Simulation summary

We ran r2SCAN+rVV10 with HSE06 band edges on Fm-3m TmN(100) on P3221 SiO2(01-11) (remark: 4f levels left out) and found that its barrier height for holes going from TmN to SiO2 is 3.80 eV and its barrier height for electrons going from SiO2 to TmN is -3.13 eV.
When a fcc Al (100)/cubic Y2O3 (110) stack is calculated with r2SCAN+rVV10 (remark: this method failed a lab check: work of separation), the work per unit area to separate the interface into two free surfaces is 1.23 J/m^2.
When HfSiO4 (I41/amd) is calculated with HSE06, the calculated Eg (direct) is 7.63 eV and the calculated fundamental gap including spin–orbit effects is 7.24 eV. In the lab, HfSiO4 (amorphous) shows a band gap of 6.0 eV.
We ran r2SCAN+rVV10 with HSE06 band edges on Pn-3m Cu2O(110) on Fddd Sc2Te3(001) and found that its barrier height for holes going from Cu2O to Sc2Te3 is -0.769 eV and its barrier height for electrons going from Sc2Te3 to Cu2O is 0.854 eV.
We ran r2SCAN+rVV10 with HSE06 band edges on Pm-3m ScPt3(110) on Pnnm RuSb2(110) (remark: this method failed a lab check: a barrier's change between two metals on one substrate) and found that its n-type Schottky barrier is 0.0399 eV and its p-type Schottky barrier is 0.482 eV.
We ran r2SCAN+rVV10 with HSE06 band edges on an InOCl/WTeSe van der Waals heterostructure (remark: this method failed a lab check: barrier for holes) and found that its barrier height for holes going from WTeSe to InOCl is 3.27 eV.
When rhombohedral ordered Hf0.5Ti0.5N (R-3m) is calculated with r2SCAN, the net spin moment is 0.00 μB per atom.
When P42/mnm RuO2(101) on P6/mmm ThIr5(10-10) is calculated with r2SCAN+rVV10, the work per unit area to separate the interface into two free surfaces is 3.50 J/m^2, the shortest nearest-neighbor distance across the interface is 2.10 Å and the contact potential difference Φ(RuO2) − Φ(ThIr5) is 1.87 eV.
We ran r2SCAN+rVV10 on a hexagonal C (0001)/rhombohedral ZnPdF6 (0001) stack and found that its shortest nearest-neighbor distance across the interface is 2.92 Å and its dipole-induced potential shift at the interface is -3.86 eV.
When F-43m CdS(110) on C2/m As2Te3(201) is calculated with r2SCAN+rVV10 with HSE06 band edges, the barrier height for holes going from CdS to As2Te3 is -1.13 eV and the barrier height for electrons going from As2Te3 to CdS is 0.311 eV.
We ran r2SCAN on the amorphous Al0.7Zn0.3O0.98N0.25/GaN insulator-semiconductor interface (remark: a learned potential made the glass) and found that its insulator mass density ρ is 3.46 g/cm³ and its insulator ε∞ is 3.17.
We ran r2SCAN+rVV10 with HSE06 band edges on a cubic Sc3InN (100)/monoclinic As2Se3 (010) stack, lattice match 2 (remark: this method failed a lab check: a barrier's change between two metals on one substrate) and found that its n-type Schottky barrier is 0.965 eV and its p-type Schottky barrier is 1.00 eV.
When a fcc Au (100)/tetragonal KN3 (001) stack is calculated with r2SCAN+rVV10 (remark: this method failed a lab check: work of separation), the work per unit area to separate the interface into two free surfaces is 0.371 J/m^2.
We ran rev-vdW-DF2 on manganese aluminum boride MAB phase and found that its cell volume per atom is 9.0 Å3/atom. Measurements on Mn2AlB2 (Cmmm) find a volume of 9.35 Å³/atom (diffraction).
When a hexagonal CdSe (10-10)/cubic Mg2Sn (111) stack is calculated with r2SCAN+rVV10, the work per unit area to separate the interface into two free surfaces is 0.689 J/m^2, the shortest nearest-neighbor distance across the interface is 2.56 Å and the dipole-induced potential shift at the interface is 1.51 eV.
When a cubic HfO2 (111)/cubic BeSe (111)A stack, lattice match 2 is calculated with r2SCAN+rVV10, the work per unit area to separate the interface into two free surfaces is 1.84 J/m^2, the shortest nearest-neighbor distance across the interface is 1.59 Å and the dipole-induced potential shift at the interface is -0.476 eV.